Computed values

We ran PBEsol on Ga<sub>2</sub>NAs in P3m1, No. 156 and found that its average volume per atom is 16.6 Å³ per atom.
We ran PBEsol on HgS in P63mc and found that its average volume per atom is 25.5 Å³ per atom. Measurements on HgS (F-43m) find a volume of 25.05 Å³/atom (diffraction).
When ordered MoS<sub>0.5</sub>SeTe<sub>0.5</sub> in P3m1, No. 156 (under biaxial strain of -1.6% in the (0001) plane) is calculated with MACE-MPA-0+D3(BJ) (machine-learned potential), the average volume per atom is 20.1 Å³ per atom.
We ran MACE-MPA-0 (machine-learned potential) on Bi<sub>2</sub>NiAu in P-3m1, No. 164 and found that its average volume per atom is 23.1 Å³ per atom.
We ran PBE on SnSi2O6 in C222 and found that its average volume per atom is 16.6 Å³ per atom.
We ran PBE on GaVO4 in Pmc21 and found that its average volume per atom is 11.5 Å³ per atom.
When ordered Hf<sub>0.5</sub>Ti<sub>0.5</sub>Se<sub>2</sub> in P2<sub>1</sub>/m, No. 11 is calculated with MACE-MPA-0 (machine-learned potential), the average volume per atom is 22.3 Å³ per atom.
We ran PBE on NbSiC2 in P3m1 and found that its average volume per atom is 12.3 Å³ per atom.
We ran PET-OMat-S (machine-learned potential) on Nb<sub>2</sub>ZrPb<sub>3</sub>O<sub>9</sub> in Cmmm, No. 65 (under biaxial strain of +0.8% in the (001) plane) and found that its average volume per atom is 14.3 Å³ per atom.
We ran rVV10 on Ga3Ge2 in R-3m and found that its average volume per atom is 20.3 Å³ per atom.
We ran PBE on PdPtFe<sub>2</sub> in P4/mmm, No. 123 (ISPIN = 1) and found that its average volume per atom is 12.9 Å³ per atom.
When ordered GaTe<sub>0.5</sub>Se<sub>0.5</sub> in R3m, No. 160 (under biaxial strain of -1.5% in the (0001) plane) is calculated with PBE+D3(BJ), the average volume per atom is 26.6 Å³ per atom.